Within r2SCAN meta-GGA, Ni3Sb in Cmcm is found to have a volume of 13 Å³ per atom. When Ni3Sb (Pmmn) is measured, the volume is 13.02 Å³/atom (diffraction).

Within HSE06 hybrid DFT, KY(C2O4)2·4H2O in I41/a is found to have a calculated least direct gap of 5.29 eV and a calculated band gap with spin-orbit coupling of 5.27 eV.

Within r2SCAN meta-GGA, Co2CuTe in P-3m1 is found to have a shear modulus of 14 GPa and a Young's modulus of 37 GPa.

ZnMo2O4 in P2 was studied in r2SCAN+U, where its shear modulus equals 43 GPa and its Young's modulus equals 115 GPa.

orthorhombic Cd₂IP in Pna2₁, No. 33 was studied in r2SCAN meta-GGA, where its volume equals 32 Å³ per atom.

Within r2SCAN meta-GGA, the (11-20) surface of Ti3Au4C2 in P-3m1 (slab: large) is found to have an adsorption energy of F by r2SCAN of -3.03 eV.

Within r2SCAN meta-GGA, orthorhombic Pd₂Ti in Immm, No. 71 is found to have an energy of formation of -0.7 eV per atom.

Within r2SCAN meta-GGA, Hf2Sb2N in P-3m1 is found to have an energy of formation of -0.9 eV per atom.

Within r2SCAN meta-GGA, tetragonal Ru₂Si₂Th in I4/mmm, No. 139 is found to have a shear modulus of 97 GPa and a Young's modulus of 245 GPa.

Within r2SCAN meta-GGA, orthorhombic Ni₃O₂₀Ta₇ in Cmmm, No. 65 (remark: the magnetic order is undecided) is found to have a net moment of 0.2 μB per atom.

A (001) slab of tetragonal ClGe₂SY₂ in P4/nmm, No. 129 was studied in r2SCAN meta-GGA, where its work function equals 3.1 eV.

monoclinic LaMnO₆SbSr in Pc, No. 7 was studied in r2SCAN+U, where its net moment equals 0.0 μB per atom.

tetragonal CoCuSb₂Zn₂ in I4̄2d, No. 122 was studied in r2SCAN+rVV10, where its shear modulus equals 37 GPa and its Young's modulus equals 99 GPa.

orthorhombic GeSn₂Y₃Zr₂ in Cmcm, No. 63 was studied in r2SCAN meta-GGA, where its volume equals 25 Å³ per atom.

Within r2SCAN+rVV10, Mg3In2SnTe8 in P-4 is found to have an energy above competing phases of 50 meV/atom.

Within r2SCAN meta-GGA, a (0001) slab of brucite H₂MgO₂ in P3̄m1, No. 164 is found to have a surface energy of 0.2 J/m².